DFT results

FeIrNiGa [F-43m]
functional: DFT (PBEsol)
minimum optical phonon frequency ω_min at the Γ point (imaginary modes negative): 119.0 cm⁻¹

ZrTa2Fe3 [P4/mmm], (001) in-plane biaxial strain of +2.4%, no out-of-plane cell relaxation
functional: EAM (force field)
E_strain: 17.28 meV atom⁻¹
mean in-plane stress σ∥ (positive = tensile): 7.740 GPa

Ba2Au4Zn3Ga [P-4m2]
functional: MACE-MPA-0 (machine-learned potential)
elastic stiffness c44: 21.47 GPa
Poisson's ratio (Hill): 0.356
longitudinal sound speed in the polycrystalline material: 2.783 km/s
polycrystalline shear wave velocity: 1.316 km/s
Debye temperature (elastic): 153.8 K

Zn4Hg2S5Se [P3m1]
functional: DFT (r2SCAN)
mh* (harmonic average over directions): 0.250 m₀

C2H12N12O4 [C2/c], under 4 GPa
functional: rVV10
average volume per atom: 8.2 Å³/atom
expt.: C2H12N12O4 (C2/c) at ambient pressure: volume 9.21 Å³/atom (173 K, diffraction)

CrAs2 (chromium diarsenide) [Pa-3]
functional: rSCAN
electronic density of states near the Fermi level (within about 0.4 eV): 0.772 states/eV per atom
spin polarisation near the Fermi level: 5.45 %
maximum local spin moment: 3.103 μ_B

Nb3Si2 [P4/mbm]
functional: DFT (r2SCAN)
electronic density of states near the Fermi level (within about 0.2 eV): 0.598 states/eV per atom

Nb7Ru [Im-3m], under uniaxial strain of +4.5% in the [001] direction
functional: MACE-MPA-0 (machine-learned potential)
average volume per atom: 17.8 Å³/atom

Fe2Ru9Cu [P4/mmm]
functional: DFT (LDA)
electronic density of states near the Fermi level (within about 0.4 eV): 1.194 states/eV per atom
maximum local spin moment: 0.000 μ_B

Co3Ag4Cu [P2/m]
functional: DFT (PBEsol)
optical reflectivity at a wavelength of 589 nm: 60.91 %
index of refraction n for 589 nm light: 2.247
k (589 nm): 3.529
index of refraction n for 193 nm light: 1.174
k (193 nm): 1.544

Mg3As2O8 [Cmce]
functional: PET-OMat-S (machine-learned potential)
average volume per atom: 11.2 Å³/atom

Ag2MgSiO4 [I-4], under 2 GPa
functional: DD-RSH-CAM
calculated min. direct gap: 4.289 eV

SrO2 [Pnma]
functional: DFT (PBEsol)
calculated band-gap energy: 2.55 eV

Y2SeO5 [Aem2]
functional: r2SCAN+D3(BJ)
mh* (harmonic average over directions): 1.974 m₀

Hg2SiGe2 [Cm]
functional: WC
electronic density of states near the Fermi level (within about 0.2 eV): 0.264 states/eV per atom

Ba3Ca2Nb4O15 [P3m1], in the unit cell of Ba3Sr2Nb4O15
functional: hybrid DFT (HSE06)
calculated min. direct gap: 4.136 eV

ordered Ge0.25Sn0.75Te0.25Se0.75 [Amm2]
functional: DFT (PBEsol)
average volume per atom: 26.4 Å³/atom

L12 Ni3In
functional: DFT (LDA)
electronic density of states near the Fermi level (within about 0.2 eV): 1.400 states/eV per atom
mean carrier speed at the Fermi energy: 1.966 10⁵ m/s
maximum local spin moment: 0.000 μ_B
spin polarisation near the Fermi level: -29.96 %

NiSn [C2/m]
functional: DFT (LDA)
average volume per atom: 15.7 Å³/atom
expt.: NiSn (P63/mmc): volume 18.18 Å³/atom (diffraction)

ordered Sn2.5Si1.5Pb [Imm2], (001) plane strained biaxially by -0.5%
functional: DFT (PBEsol)
average volume per atom: 30.7 Å³/atom

Ba4BiI5 [Immm]
functional: PET-OMat-S+D3(BJ) (machine-learned potential)
minimum optical phonon frequency ω_min at the Γ point (imaginary modes negative): 13.86 cm⁻¹

PbSb2O6 (lead metaantimonate) [P-31m], under uniaxial strain of -0.75% in the [1-100] direction
functional: DFT (LDA)
average volume per atom: 14.6 Å³/atom
expt.: unstrained PbSb2O6 (P-31m): volume 14.49 Å³/atom (diffraction)

SmIn2O4Cl [P4/mmm]
functional: DFT (PBEsol)
crystallographic density Dx: 6.435 g cm⁻³
average nearest-neighbor distance: 2.300 Å
unit-cell edge length a: 3.855 Å
c-axis lattice parameter: 8.327 Å
mean distance between the indium site and the 4 closest atoms: 2.118 Å

CsCl-type lithium chloride
functional: HSE06@PBE
calculated band-gap energy: 5.79 eV
expt.: LiCl (Fm-3m): band gap 9.33 eV

CH7P7O4 [Pc], (100) plane strained biaxially by +2%
functional: rVV10
electron band mass: 2.50 m₀

FeIr2 [P-3m1], up-up-down spin configuration
functional: BEEF-vdW
calculated band-gap energy: 0.00 eV

ordered Al0.4Ga0.6P0.8As0.2 [R3m]
functional: DFT (PBEsol)
mh* (harmonic average over directions): 0.272 m₀

FeCo2PtN [P4/mmm], under 3 GPa
functional: DFT (PBEsol)
unit-cell edge length a: 3.726 Å
c-axis lattice parameter: 3.803 Å
crystallographic density Dx: 12.04 g cm⁻³
average nearest-neighbor distance: 2.025 Å
shortest center-to-vertex distance in the Co coordination polyhedron: 1.863 Å
distance from cobalt to the furthest atom in its first coordination sphere: 1.863 Å

Sc5Ni [C2/m], under 4 GPa
functional: DFT (LDA)
average volume per atom: 18.6 Å³/atom

ordered Ag4Al1.5Ga1.5 [Pm], ordered, space group Pm, 42% unlike pairs
functional: PET-OMat-S (machine-learned potential)
average volume per atom: 17.4 Å³/atom

Al5P4Sb [R3m], +0.75% uniaxial strain along [0001]
functional: hybrid DFT (HSE06)
calculated band-gap energy: 0.54 eV

TiRh [P4/mmm], under uniaxial strain of -3% in the [001] direction
functional: hybrid DFT (HSE06)
calculated band-gap energy: 0.00 eV
expt.: unstrained TiRh (phase not stated): band gap 0 eV (a metal, no gap)